MN15 run on β-NaFeO2-type MgSiN2 finished: lowest photon energy hν with α ≥ 10 μm⁻¹ = 8.354 eV, reflectance (589 nm) = 9.104 %, real part of the complex refractive index at 589 nm = 1.864, imaginary refractive index (589 nm) = 0.000, real part of the complex refractive index at 193 nm = 2.104, imaginary refractive index (193 nm) = 0.000
rev-vdW-DF2 run on As4Se2S3 (#15) finished: lowest photon energy hν with α ≥ 10 μm⁻¹ = 1.435 eV, reflectance (589 nm) = 41.39 %, real part of the complex refractive index at 589 nm = 3.941, real part of the complex refractive index at 193 nm = 1.593, imaginary refractive index (193 nm) = 1.870
DFT (PBEsol) run on Ba2ZrTiO6 (#123) finished: lowest photon energy hν with α ≥ 10 μm⁻¹ = 3.028 eV, reflectance (589 nm) = 20.56 %, real part of the complex refractive index at 589 nm = 2.658, imaginary refractive index (589 nm) = 0.043, real part of the complex refractive index at 193 nm = 2.199, imaginary refractive index (193 nm) = 1.121
HSE06 hybrid DFT run on Ba3Ga3Si2SbO14 (P321) finished: lowest photon energy hν with α ≥ 10 μm⁻¹ = 6.155 eV, reflectance (589 nm) = 7.403 %, real part of the complex refractive index at 589 nm = 1.748, imaginary refractive index (589 nm) = 0.000, real part of the complex refractive index at 193 nm = 2.048, imaginary refractive index (193 nm) = 0.228
r2SCAN meta-GGA run on MgB2GeO6 (R-3), at 4 GPa finished: lowest photon energy hν with α ≥ 10 μm⁻¹ = 6.687 eV, reflectance (589 nm) = 7.847 %, real part of the complex refractive index at 589 nm = 1.778, imaginary refractive index (589 nm) = 0.000, real part of the complex refractive index at 193 nm = 2.084, imaginary refractive index (193 nm) = 0.086
r2SCAN meta-GGA run on KMoOsO6 (#149), using the KCrOsO6 cell parameters finished: lowest photon energy hν with α ≥ 10 μm⁻¹ = 1.759 eV, reflectance (589 nm) = 20.76 %, real part of the complex refractive index at 589 nm = 1.952, imaginary refractive index (589 nm) = 1.067, real part of the complex refractive index at 193 nm = 1.902, imaginary refractive index (193 nm) = 0.507
DFT (PBEsol) run on Ca5BiPO2 (Cm) finished: lowest photon energy hν with α ≥ 10 μm⁻¹ = 1.984 eV, reflectance (589 nm) = 37.10 %, real part of the complex refractive index at 589 nm = 3.911, imaginary refractive index (589 nm) = 0.869, real part of the complex refractive index at 193 nm = 1.313, imaginary refractive index (193 nm) = 1.585
r2SCAN meta-GGA run on CsKGe2Sb2 (P3m1), on the lattice of CsKGe2As2 finished: lowest photon energy hν with α ≥ 10 μm⁻¹ = 2.046 eV, reflectance (589 nm) = 37.31 %, real part of the complex refractive index at 589 nm = 4.069, imaginary refractive index (589 nm) = 0.516, real part of the complex refractive index at 193 nm = 1.036, imaginary refractive index (193 nm) = 2.020
DFT (PBEsol) run on CaHfS3 (#148) finished: lowest photon energy hν with α ≥ 10 μm⁻¹ = 2.440 eV, reflectance (589 nm) = 28.62 %, real part of the complex refractive index at 589 nm = 3.301, imaginary refractive index (589 nm) = 0.003, real part of the complex refractive index at 193 nm = 2.321, imaginary refractive index (193 nm) = 1.727
r2SCAN+rVV10 run on Pb5GeO8 (#2), using the SnPb5O8 cell parameters finished: lowest photon energy hν with α ≥ 10 μm⁻¹ = 2.861 eV, reflectance (589 nm) = 19.49 %, real part of the complex refractive index at 589 nm = 2.581, imaginary refractive index (589 nm) = 0.000, real part of the complex refractive index at 193 nm = 1.663, imaginary refractive index (193 nm) = 1.472
PBE0 run on Al6PAs5 (#146) finished: lowest photon energy hν with α ≥ 10 μm⁻¹ = 4.217 eV, reflectance (589 nm) = 23.05 %, real part of the complex refractive index at 589 nm = 2.847, imaginary refractive index (589 nm) = 0.000, real part of the complex refractive index at 193 nm = 2.587, imaginary refractive index (193 nm) = 3.146
BEEF-vdW run on SbAs3Se2Te4 (#6) finished: lowest photon energy hν with α ≥ 10 μm⁻¹ = 0.982 eV, reflectance (589 nm) = 66.97 %, real part of the complex refractive index at 589 nm = 5.019, real part of the complex refractive index at 193 nm = 1.120, imaginary refractive index (193 nm) = 1.133
DFT (PBEsol) run on cubic perovskite CsCdF3 (#221) finished: lowest photon energy hν with α ≥ 10 μm⁻¹ = 5.417 eV, reflectance (589 nm) = 6.461 %, real part of the complex refractive index at 589 nm = 1.682, imaginary refractive index (589 nm) = 0.000, real part of the complex refractive index at 193 nm = 1.916, imaginary refractive index (193 nm) = 0.550
HSE06 hybrid DFT run on BaSiO3 (#19), -1.2% (001) biaxial strain finished: lowest photon energy hν with α ≥ 10 μm⁻¹ = 7.591 eV, reflectance (589 nm) = 6.338 %, real part of the complex refractive index at 589 nm = 1.673, imaginary refractive index (589 nm) = 0.000, real part of the complex refractive index at 193 nm = 1.886, imaginary refractive index (193 nm) = 0.000; vs experiment: unstrained BaSiO3 (P212121): refractive index = 1.67
SCAN run on Mg2AgO6I (R3) finished: lowest photon energy hν with α ≥ 10 μm⁻¹ = 4.119 eV, reflectance (589 nm) = 12.62 %, real part of the complex refractive index at 589 nm = 2.092, imaginary refractive index (589 nm) = 0.128, real part of the complex refractive index at 193 nm = 2.012, imaginary refractive index (193 nm) = 0.403
LC-ωPBE run on CaTiCl6 (#148) finished: lowest photon energy hν with α ≥ 10 μm⁻¹ = 8.548 eV, reflectance (589 nm) = 6.914 %, real part of the complex refractive index at 589 nm = 1.714, imaginary refractive index (589 nm) = 0.000, real part of the complex refractive index at 193 nm = 1.899, imaginary refractive index (193 nm) = 0.000
M08-SO run on CdHfSi2O7 (C2) finished: lowest photon energy hν with α ≥ 10 μm⁻¹ = 9.627 eV, reflectance (589 nm) = 5.638 %, real part of the complex refractive index at 589 nm = 1.623, imaginary refractive index (589 nm) = 0.000, real part of the complex refractive index at 193 nm = 1.728, imaginary refractive index (193 nm) = 0.000
r2SCAN meta-GGA run on Mg2SnZnO4 (#10), under an applied pressure of 16 GPa finished: lowest photon energy hν with α ≥ 10 μm⁻¹ = 1.357 eV, reflectance (589 nm) = 16.93 %, real part of the complex refractive index at 589 nm = 2.151, imaginary refractive index (589 nm) = 0.655, real part of the complex refractive index at 193 nm = 1.933, imaginary refractive index (193 nm) = 0.922
EV93 run on AuVO3 (#148) finished: lowest photon energy hν with α ≥ 10 μm⁻¹ = 1.509 eV, reflectance (589 nm) = 36.20 %, real part of the complex refractive index at 589 nm = 3.638, imaginary refractive index (589 nm) = 1.138, real part of the complex refractive index at 193 nm = 1.936, imaginary refractive index (193 nm) = 1.163
r2SCAN meta-GGA run on β-BeO, +3% (100) biaxial strain finished: lowest photon energy hν with α ≥ 10 μm⁻¹ = 8.401 eV, reflectance (589 nm) = 6.379 %, real part of the complex refractive index at 589 nm = 1.676, imaginary refractive index (589 nm) = 0.000, real part of the complex refractive index at 193 nm = 1.818, imaginary refractive index (193 nm) = 0.000; vs experiment: unstrained BeO (bromellite (wurtzite type), P63mc): refractive index = 1.719 (at 589 nm)
B3LYP run on BaAgPS4 (I-4) finished: lowest photon energy hν with α ≥ 10 μm⁻¹ = 4.383 eV, reflectance (589 nm) = 13.22 %, real part of the complex refractive index at 589 nm = 2.142, imaginary refractive index (589 nm) = 0.000, real part of the complex refractive index at 193 nm = 2.331, imaginary refractive index (193 nm) = 1.267
HSE03 run on Co2CrGaO6 (#146) finished: lowest photon energy hν with α ≥ 10 μm⁻¹ = 2.672 eV, reflectance (589 nm) = 32.29 %, real part of the complex refractive index at 589 nm = 3.632, imaginary refractive index (589 nm) = 0.000, real part of the complex refractive index at 193 nm = 2.379, imaginary refractive index (193 nm) = 1.298
r2SCAN meta-GGA run on BaSrLaNbO6 (#8) finished: lowest photon energy hν with α ≥ 10 μm⁻¹ = 4.425 eV, reflectance (589 nm) = 13.98 %, real part of the complex refractive index at 589 nm = 2.194, imaginary refractive index (589 nm) = 0.000, real part of the complex refractive index at 193 nm = 2.477, imaginary refractive index (193 nm) = 0.782
HSE06 hybrid DFT run on KAgC2N2 (R-3m) finished: lowest photon energy hν with α ≥ 10 μm⁻¹ = 4.742 eV, reflectance (589 nm) = 5.570 %, real part of the complex refractive index at 589 nm = 1.618, imaginary refractive index (589 nm) = 0.000, real part of the complex refractive index at 193 nm = 1.968, imaginary refractive index (193 nm) = 0.342; vs experiment: KAgC2N2 (P-31c): refractive index = 1.602 (powder, at 589 nm, along c, grain immersion in index oils)
DFT (PBEsol) run on InNbO4 (P2/c), +0.5% uniaxial strain along [010] finished: lowest photon energy hν with α ≥ 10 μm⁻¹ = 3.704 eV, reflectance (589 nm) = 18.38 %, real part of the complex refractive index at 589 nm = 2.501, imaginary refractive index (589 nm) = 0.000, real part of the complex refractive index at 193 nm = 1.833, imaginary refractive index (193 nm) = 1.251
r2SCAN meta-GGA run on PbZrF6 (#67) finished: lowest photon energy hν with α ≥ 10 μm⁻¹ = 6.109 eV, reflectance (589 nm) = 7.096 %, real part of the complex refractive index at 589 nm = 1.726, imaginary refractive index (589 nm) = 0.000, real part of the complex refractive index at 193 nm = 2.186
r2SCAN meta-GGA run on Ga2PN (#38) finished: lowest photon energy hν with α ≥ 10 μm⁻¹ = 2.178 eV, reflectance (589 nm) = 28.60 %, real part of the complex refractive index at 589 nm = 3.234, imaginary refractive index (589 nm) = 0.438, real part of the complex refractive index at 193 nm = 1.844, imaginary refractive index (193 nm) = 2.145
rev-vdW-DF2 run on SO3 (#14), shear strain of +4.5% between the [001] and [010] directions finished: lowest photon energy hν with α ≥ 10 μm⁻¹ = 6.036 eV, reflectance (589 nm) = 7.932 %, real part of the complex refractive index at 589 nm = 1.784, imaginary refractive index (589 nm) = 0.000, real part of the complex refractive index at 193 nm = 2.454, imaginary refractive index (193 nm) = 0.268
HSE06 hybrid DFT run on La3Cu3Sb4 (#220) finished: lowest photon energy hν with α ≥ 10 μm⁻¹ = 1.391 eV, reflectance (589 nm) = 52.52 %, real part of the complex refractive index at 589 nm = 4.481, imaginary refractive index (589 nm) = 2.777, real part of the complex refractive index at 193 nm = 1.201, imaginary refractive index (193 nm) = 2.248
M06-2X run on hexagonal WSi2, uniaxial strain ε = -1% along [0001] finished: lowest photon energy hν with α ≥ 10 μm⁻¹ = 3.648 eV, reflectance (589 nm) = 37.20 %, real part of the complex refractive index at 589 nm = 4.127, imaginary refractive index (589 nm) = 0.000, real part of the complex refractive index at 193 nm = 3.976, imaginary refractive index (193 nm) = 2.256; vs experiment: unstrained WSi2 (C11b, I4/mmm): refractive index = 3.793 (single crystal, at 400 nm, in the basal plane, reflectivity and ellipsometry)
DFT (PBEsol) run on SiC2N4 (#224), +1.2% (111) biaxial strain finished: lowest photon energy hν with α ≥ 10 μm⁻¹ = 4.324 eV, reflectance (589 nm) = 8.071 %, real part of the complex refractive index at 589 nm = 1.794, imaginary refractive index (589 nm) = 0.000, real part of the complex refractive index at 193 nm = 1.168, imaginary refractive index (193 nm) = 1.177
r2SCAN meta-GGA run on SiSn (#156) finished: lowest photon energy hν with α ≥ 10 μm⁻¹ = 1.910 eV, reflectance (589 nm) = 45.31 %, real part of the complex refractive index at 589 nm = 4.948, imaginary refractive index (589 nm) = 0.902, real part of the complex refractive index at 193 nm = 0.790, imaginary refractive index (193 nm) = 2.346